{"compound": "LiLaF4", "space_group": "P-6m2", "method": "DFT-PBEsol", "computed minimum direct band gap [eV]": 5.415}
{"compound": "wurtzite zinc sulfide", "space_group": "P6_3mc, No. 186", "system": "+2% biaxial strain in (10-10), no Poisson relaxation", "method": "HSE06@PBE", "computed minimum direct band gap [eV]": 2.939, "measured": "unstrained ZnS (2H, P63mc): band gap = 3.91 eV (2 K, gap at Gamma)"}
{"compound": "Ag2In2GeS6", "space_group": "Cc, No. 9", "method": "r²SCAN+rVV10", "computed minimum direct band gap [eV]": 1.198, "measured": "band gap = 2.3 eV (monoclinic)"}
{"compound": "Al8AsPSb6", "space_group": "Amm2", "system": "+3.6% shear strain between [001] and [100]", "method": "DFT-HSE06", "computed minimum direct band gap [eV]": 1.400}
{"compound": "SrTiO3", "space_group": "P4mm", "method": "GW (G0W0@LDA)", "computed minimum direct band gap [eV]": 3.877, "measured": "SrTiO3 (cubic perovskite, Pm-3m): smallest direct gap = 3.75 eV"}
{"compound": "PbO", "space_group": "P4/nmm", "method": "rVV10", "computed minimum direct band gap [eV]": 1.988, "measured": "smallest direct gap = 2.84 eV (300 K, optical absorption)"}
{"compound": "rock-salt sodium hydride", "method": "GW (G0W0@LDA)", "computed minimum direct band gap [eV]": 6.781}
{"compound": "ordered Hf0.5Zr0.5S2", "space_group": "P-3m1, No. 164", "system": "lattice parameters set to HfTiS4 values", "method": "GW (G0W0@LDA)", "computed minimum direct band gap [eV]": 2.093}
{"compound": "ordered Mo0.75W0.25S2", "system": "2D sheet, under an in-plane biaxial strain of +1.6%", "method": "DFT-PBEsol", "computed minimum direct band gap [eV]": 1.559}
{"compound": "Pb2BiTaO6", "space_group": "Pmm2, No. 25", "method": "HSE06@PBE", "computed minimum direct band gap [eV]": 2.601}
{"compound": "ordered MgS0.5Se0.5", "space_group": "R3m, No. 160", "method": "PBEsol+U", "computed minimum direct band gap [eV]": 2.643}
{"compound": "B2NP", "space_group": "R3m", "system": "+0.75% biaxial strain in the (0001) plane", "method": "GW (G0W0@PBE)", "computed minimum direct band gap [eV]": 2.352}
{"compound": "Li3AuO", "space_group": "Pm-3m, No. 221", "method": "LDA (VWN)", "computed minimum direct band gap [eV]": 0.841}
{"compound": "sodium tetrachloroindate (NaInCl4)", "space_group": "R-3m, No. 166", "system": "pressure: 4.5 GPa", "method": "DFT-PBE", "computed minimum direct band gap [eV]": 2.755}
{"compound": "cuprous oxide (Cu2O)", "space_group": "Pn-3m, No. 224", "method": "DFT-HSE06", "computed minimum direct band gap [eV]": 2.085, "measured": "band gap = 2.0 eV (bulk)"}
{"compound": "GeSi3", "space_group": "P3m1", "system": "+1.2% biaxial strain in the (0001) plane", "method": "GW (G0W0@PBE)", "computed minimum direct band gap [eV]": 0.998}